{"compound": "CaInAlO4", "space_group": "R3m", "system": "(11-20) surface, 8.5 Å film", "method": "PBEsol", "calculated minimum direct band gap [eV]": 1.967}
{"compound": "hexagonal gallium(II) sulfide", "system": "two-dimensional (2D) nanosheet, thickness 1 layer", "method": "PBE0@PBE", "calculated minimum direct band gap [eV]": 4.474, "lab value": "bulk GaS (P63/mmc): smallest direct gap = 2.79 eV (powder, diffuse reflectance)"}
{"compound": "Al6As5P", "space_group": "P31m", "system": "(10-10) surface, 12.0 Å film", "method": "HSE06", "calculated minimum direct band gap [eV]": 2.340}
{"compound": "CsCl-type cesium iodide", "space_group": "Pm-3m, No. 221", "system": "(110)-oriented surface, 9.9 Å thick film", "method": "HSE06@PBE", "calculated minimum direct band gap [eV]": 4.151, "lab value": "bulk CsI (Pm-3m): band gap = 6.0 eV"}
{"compound": "Pb5SeTe4", "space_group": "C2/m, No. 12", "system": "(100)-oriented surface, 19.8 Å thick film", "method": "HSE06", "calculated minimum direct band gap [eV]": 1.248}
{"compound": "3R-MoS2", "space_group": "R3m", "system": "sheet, 2 layers", "method": "r2SCAN+D3(BJ)", "calculated minimum direct band gap [eV]": 1.755}
{"compound": "indium monotelluride (InTe)", "space_group": "P63/mmc, No. 194", "system": "two-dimensional (2D) nanosheet, thickness 1 layer", "method": "HSE06@PBE", "calculated minimum direct band gap [eV]": 2.276, "lab value": "InTe (P63/mmc): band gap = 2.1 eV (film, 1 layer, scanning tunnelling spectroscopy)"}
{"compound": "wolframite-type zinc tungstate", "system": "(001)-oriented surface, 10.0 Å thick film", "method": "HSE06@PBE", "calculated minimum direct band gap [eV]": 5.292}
{"compound": "KZnBi", "space_group": "P4/nmm", "system": "(100) surface, 4.7 Å film", "method": "HSE06+D3(BJ)", "calculated minimum direct band gap [eV]": 0.512}
{"compound": "Ba3In2O6", "space_group": "I4/mmm, No. 139", "system": "(101)-oriented surface, 12.3 Å thick film", "method": "rSCAN", "calculated minimum direct band gap [eV]": 1.656}
{"compound": "zirconium titanate (ZrTiO4)", "space_group": "I-4m2, No. 119", "system": "(100)-oriented surface, 5.9 Å thick film", "method": "HSE06", "calculated minimum direct band gap [eV]": 4.383, "lab value": "bulk ZrTiO4 (alloy, Pbcn): band gap = 3.65 eV (diffuse reflectance at room temperature)"}
{"compound": "PbSnS2", "space_group": "Amm2, No. 38", "system": "(010)-oriented surface, 4.1 Å thick film", "method": "GLLB-SC", "remark": "doubtful", "calculated minimum direct band gap [eV]": 2.910}